Simulation summary

| compound | symmetry | case | theory | remark | ΔE_f [eV] | measured |
|---|---|---|---|---|---|---|
| SnSi4C5 | P3m1 | neutral C-on-Si antisite (site 2 of 4), 40-atom cell, from the pure elements | RPBE | doubtful: it includes the strain energy of another functional's geometry | 3.81 | - |
| trigonal Se (selenium) | P3121 | neutral oxygen interstitial defect (O_i), 27-atom supercell, elemental reference states | SevenNet-l3i5+D3(BJ) (machine-learned potential) | - | -0.09 | - |
| CuAlTe2 | R3m | neutral Li interstitial, 28-atom cell, from the pure elements | RPBE | doubtful: it includes the strain energy of another functional's geometry | -0.14 | - |
| fcc copper | - | neutral single vacancy (Va_Cu), 27-atom supercell, elemental reference states | GFN1-xTB (tight binding) | - | 0.19 | Cu (Fm-3m): vacancy formation energy 1.26 eV (by positron annihilation) |
| trigonal Si5C3Ge2 | P3m1 | neutral silicon on the carbon site (Si_C) (site 1 of 3), 30-atom supercell, elemental reference states | PET-MAD-S 1.6 (machine-learned potential) | - | 0.53 | - |
| epsilon-indium monoselenide | P-6m2 | neutral vacant selenium site (Va_Se) (site 1 of 2), supercell size: 32 atoms, chemical potential limit: Se-rich | PET-OMat-S+D3(BJ) (machine-learned potential) | - | 2.37 | - |
| zinc-blende indium arsenide | F-43m | neutral vacant indium site (Va_In), supercell size: 32 atoms, chemical potential limit: In-rich | r2SCAN | - | 3.98 | - |
| orthorhombic NaAlTe2 | Amm2 | neutral aluminum on the tellurium site (Al_Te) (4-fold site), 36-atom supercell, elemental reference states | PBE+D3(BJ) | - | 2.52 | - |
| GeSb2Se2Te2 | - | neutral vacant germanium site (Va_Ge) in a sheet, 28-atom supercell, elemental reference states | SevenNet-0 (machine-learned potential) | doubtful: it includes the strain energy of another functional's geometry | 0.99 | - |
| hexagonal MoN (molybdenum mononitride) | P63/mmc | neutral hydrogen interstitial defect (H_i), supercell size: 32 atoms, chemical potential limit: Mo-rich | vdW-DF-cx | doubtful: it includes the strain energy of another functional's geometry | 1.60 | - |
| ScInAlN3 | P3m1 | neutral N interstitial, 24-atom cell, from the pure elements | PBEsol | doubtful: it includes the strain energy of another functional's geometry | 2.84 | - |
| tetragonal OsAl2 | I4/mmm | neutral vacant aluminum site (Va_Al), biaxially strained by -1.6% in the (001) plane, supercell of 27 atoms, osmium-rich | PBE | - | 2.33 | - |